Crystal  Space group  System  Theory  Remark  Result  experimental value
SnSiO4  Pc  -  DFT-LDA  -  B_0 35 GPa  -
MoIrCoNi  Pmmm  -  DFT (PBEsol)  -  distance from Ir to its farthest first-shell neighbor 2.612 Å  -
MoWS4  -  2D form  DFT-LDA  -  VBM depth below vacuum 6.03 eV  -
TiWCu2  Pmm2  -  r2SCAN meta-GGA  -  N(E) within ~0.2 eV of E_F 0.751 states/eV per atom; average Fermi velocity 3.977 10⁵ m/s  -
SnHfO4  Cm  -  PBE0  -  computed minimum direct energy gap 5.332 eV  -
GeSi3O8  C2/m  (001) in-plane biaxial strain of -0.5%  DFT (PBEsol)  -  lattice parameter along the a axis 8.450 Å; b lattice parameter 5.440 Å; unit-cell parameter c 4.280 Å; ρ 4.809 g/cm3; mean nearest-neighbour (NN) spacing 1.773 Å; shortest bond length from O to its first coordination sphere 1.758 Å  -
HfWS2Te2  P-6m2  (0001) in-plane biaxial strain of -3%  rev-vdW-DF2  doubtful  strain perpendicular to the (0001) plane 1.810 %  -
VTi2HfO8  P2  (010) in-plane biaxial strain of +1.6%  DFT (PBEsol)  -  distance from Ti to its farthest first-shell neighbor 2.117 Å; strain perpendicular to the (010) plane -1.603 %  -
Ti2ZrO6  C2  (100) in-plane biaxial strain of +1.5%  DFT (PBEsol)  -  lattice parameter along the a axis 10.23 Å; b lattice parameter 5.815 Å; unit-cell parameter c 6.503 Å; ρ 2.430 g/cm3; mean nearest-neighbour (NN) spacing 1.825 Å; shortest bond length from Zr to its first coordination sphere 1.956 Å  unstrained Ti2ZrO6 (srilankite, Pbcn): density 4.77 g/cm³
NaCuH2O2  C2  -  DFT (PBEsol)  -  enthalpy of formation -0.90 eV per atom  -
MoGeC2  P3m1  -  DFT-LDA  doubtful: it includes the strain energy of another functional's geometry  enthalpy of formation 0.56 eV per atom  -
Ni2PdPtSi4  Pm  (010) in-plane biaxial strain of +0.8%  DFT (PBE)  -  N(E) within ~0.2 eV of E_F 0.269 states/eV per atom  -
D022-Ga3Ti  I4/mmm  -1% [110] uniaxial strain  PET-OMat-S (machine-learned potential)  -  V/N 15.8 Å³/atom  unstrained Ga3Ti (I4/mmm): volume 15.75 Å³/atom (diffraction)
HfWGe2Si2  C2  -  r2SCAN meta-GGA  -  enthalpy of formation -0.18 eV per atom  -
Si3C2Ge  I-4m2  -  PET-OMAD-S (machine-learned potential)  -  arithmetic mean of the Voigt and Reuss shear moduli 77.32 GPa; aggregate Young's modulus Y (VRH) 198.0 GPa; elastic stiffness coefficient c11 221.9 GPa; elastic stiffness coefficient c12 96.43 GPa; elastic stiffness coefficient c13 119.3 GPa; elastic stiffness coefficient c33 248.1 GPa  -
AlGa3InSb5  Imm2  (001) in-plane biaxial strain of -2.4%  DFT (PBE)  doubtful  strain energy 8.646 meV/atom  -
TiHfN2  P4/mmm  lattice fixed to that of HfZrN2  DFT (PBEsol)  without LO-TO splitting  highest phonon wavenumber at q = 0 (without LO–TO splitting) 470 cm⁻¹  -
Pb2SeTe  P-4m2  -  PET-OMat-S (machine-learned potential)  -  enthalpy of formation -0.32 eV per atom  -
ZnCd2S2Se  I-4m2  (001) in-plane biaxial strain of -1%  Stillinger-Weber (force field)  -  lowest optical phonon frequency at Γ (imaginary shown as negative) 88.41 cm⁻¹  -
thortveitite-type scandium disilicate  -  (001) biaxial strain, ε_∥ = -3%, ε_⊥ = 0  DFT (PBEsol)  -  strain energy 26.50 meV/atom; ⟨σ_∥⟩ (tension positive) -12.49 GPa  -
Cs2MnNiI6  P-3m1  -3.6% uniaxial strain along [1-100], other dimensions held  PET-OMat-S (machine-learned potential)  -  strain energy 3.178 meV/atom; uniaxial stress σ (positive in tension) -0.784 GPa  -
GaAl2N3  P3m1  +2% biaxial strain in the (11-20) plane, other dimensions held  HSE06@PBE  -  computed energy band gap 3.91 eV  GaAl2N3 (alloy, P63mc): band gap 4.87 eV (film, optical transmittance and reflectance)
ZrNiGeSi  Pm  -  DFT (PBEsol)  -  N(E) within ~0.2 eV of E_F 0.550 states/eV per atom  -
ScF3  Pnma  -  PET-OMAD-S (machine-learned potential)  -  V/N 10.6 Å³/atom  ScF3 (Pm-3m): volume 16.15 Å³/atom (300 K, diffraction)
TiHfSe2Te2  P3m1  (0001) in-plane biaxial strain of -0.5%  r²SCAN+D3(BJ)  doubtful  N(E) within ~0.2 eV of E_F 0.223 states/eV per atom  -
CuNi4Co3  P3m1  (10-10) in-plane biaxial strain of -1%  MACE-MPA-0 (machine-learned potential)  -  strain energy 2.411 meV/atom; ⟨σ_∥⟩ (tension positive) -3.563 GPa  -
Cu2CaGe2  I4/mmm  -  r2SCAN meta-GGA  -  N(E) within ~0.2 eV of E_F 0.290 states/eV per atom  -
vacancy-ordered double perovskite rubidium hexachloropalladate  -  -  DFT (PBE)  -  computed minimum direct energy gap 1.311 eV  -
B1 lanthanum monotelluride  -  -  r2SCAN meta-GGA  -  V/N 34.1 Å³/atom  volume 32.91 Å³/atom (diffraction)
CuCo2  P4/mmm  -  PET-OMat-S (machine-learned potential)  -  enthalpy of formation 0.76 eV per atom  -
SnZn2SiO6  R3  -  vdW-DF  -  V/N 10.9 Å³/atom  -
AlGaAg2Te4  I-4  -  DFT (PBE)  -  ρ 5.438 g/cm3; mean nearest-neighbour (NN) spacing 2.698 Å; lattice parameter along the a axis 6.396 Å; unit-cell parameter c 12.28 Å; ⟨d⟩ from the Ag site to its 4 NNs 2.800 Å  -